Simulation summary

Ba2CuAl [R3m] by HSE (remark: without LO-TO splitting) -> highest Γ-point phonon frequency 207 cm⁻¹
Pt₂NiRu₅ [I4/mmm], on the lattice of Co2NiRu5 by PET-OMat-S (machine-learned potential) (remark: without LO-TO splitting) -> highest Γ-point phonon frequency 267 cm⁻¹
AlB₂P₃ [P3m1] by GGA-PBEsol (remark: without LO-TO splitting) -> highest Γ-point phonon frequency 747 cm⁻¹
SrAuPtSi₂ [I4̄m2] by GGA-PBEsol (remark: without LO-TO splitting) -> highest Γ-point phonon frequency 354 cm⁻¹
IrTeCl [P3m1] by rev-vdW-DF2 (remark: without LO-TO splitting) -> highest Γ-point phonon frequency 230 cm⁻¹
BaSr₂Mg [Fm3̄m] by GGA-PBEsol (remark: without LO-TO splitting) -> highest Γ-point phonon frequency 120 cm⁻¹
Zr₂CSi [Pmn2₁] by GGA-PBEsol (remark: without LO-TO splitting) -> highest Γ-point phonon frequency 499 cm⁻¹
SrHSBr [P63mc] by PET-OMat-S (machine-learned potential) (remark: without LO-TO splitting) -> highest Γ-point phonon frequency 2631 cm⁻¹
germanium(IV) selenide [Pa3̄] by GGA-PBEsol (remark: without LO-TO splitting) -> highest Γ-point phonon frequency 232 cm⁻¹
In3Al2AsSb4 [R3m], -1% biaxial strain in the (0001) plane by SevenNet-l3i5 (machine-learned potential) (remark: without LO-TO splitting) -> highest Γ-point phonon frequency 322 cm⁻¹
Ca₃GeO [Imma] by GGA-PBEsol (remark: without LO-TO splitting) -> highest Γ-point phonon frequency 381 cm⁻¹
ClI [P21/c] by r²SCAN+D3(BJ) (remark: without LO-TO splitting) -> highest Γ-point phonon frequency 313 cm⁻¹
MnP-type nickel monosilicide, +2% biaxial strain in the (100) plane, other dimensions held by HSE (remark: without LO-TO splitting) -> highest Γ-point phonon frequency 394 cm⁻¹; vs expt.: NiSi (Pnma): highest zone-centre phonon = 398 cm⁻¹ (film, Raman scattering at room temperature)
BaY₃Al₈ [P3m1] by PET-OMat-S (machine-learned potential) (remark: without LO-TO splitting) -> highest Γ-point phonon frequency 344 cm⁻¹
MgTaI₄ [R3̄m] by rVV10 (remark: without LO-TO splitting) -> highest Γ-point phonon frequency 293 cm⁻¹
LuCoPO [P4/nmm], +1.5% biaxial strain in the (001) plane, other dimensions held by GGA-PBEsol (remark: without LO-TO splitting) -> highest Γ-point phonon frequency 545 cm⁻¹
CaAuF₅ [P1̄] by GGA-PBEsol (remark: without LO-TO splitting) -> highest Γ-point phonon frequency 598 cm⁻¹
Sc3SbSe2 [Immm], at 0.5 GPa by HSE (remark: without LO-TO splitting) -> highest Γ-point phonon frequency 280 cm⁻¹
Hf₄NbMoC₆ [C2/m] by r²SCAN (remark: without LO-TO splitting) -> highest Γ-point phonon frequency 701 cm⁻¹
Cs₄AuHCl₂ [P2/m] by PET-MAD-S 1.6 (machine-learned potential) (remark: without LO-TO splitting) -> highest Γ-point phonon frequency 431 cm⁻¹
1T-tantalum(IV) telluride [P3̄m1] by r²SCAN+D3(BJ) (remark: without LO-TO splitting) -> highest Γ-point phonon frequency 221 cm⁻¹
zinc-blende BP [F-43m], -2% uniaxial strain along [110] by BLYP (remark: without LO-TO splitting) -> highest Γ-point phonon frequency 800 cm⁻¹; vs expt.: unstrained BP (zinc blende, F-43m): highest zone-centre phonon = 794 cm⁻¹ (300 K, Raman scattering)
NaCl-type indium(II) telluride by MACE-MPA-0 (machine-learned potential) (remark: without LO-TO splitting) -> highest Γ-point phonon frequency 67 cm⁻¹
SrTiBr₆ [R3̄m] by r²SCAN (remark: without LO-TO splitting) -> highest Γ-point phonon frequency 269 cm⁻¹
InGaAsP [P4̄m2], +0.75% uniaxial strain along [001] by GFN1-xTB (tight binding) (remark: without LO-TO splitting) -> highest Γ-point phonon frequency 348 cm⁻¹
Ba4BiSb3O10 [P1] by r²SCAN (remark: without LO-TO splitting) -> highest Γ-point phonon frequency 657 cm⁻¹
cubic CaSiO3 perovskite [Pm-3m], +1% uniaxial strain along [001] by LDA (remark: without LO-TO splitting) -> highest Γ-point phonon frequency 771 cm⁻¹
Pb₅Se₄Te [R3̄m] by PET-MAD-S 1.6 (machine-learned potential) (remark: without LO-TO splitting) -> highest Γ-point phonon frequency 157 cm⁻¹
TiNbMoCu [F-43m] by BEEF-vdW (remark: without LO-TO splitting) -> highest Γ-point phonon frequency 231 cm⁻¹
La2Br4ICl [Amm2], at 1 GPa by r²SCAN (remark: without LO-TO splitting) -> highest Γ-point phonon frequency 209 cm⁻¹
LuNi₂Si₂ [I4/mmm], +1% uniaxial strain along [100] by r²SCAN (remark: without LO-TO splitting) -> highest Γ-point phonon frequency 427 cm⁻¹
Ge₄C [R3m], +3% biaxial strain in the (0001) plane by PET-OMat-S (machine-learned potential) (remark: without LO-TO splitting) -> highest Γ-point phonon frequency 598 cm⁻¹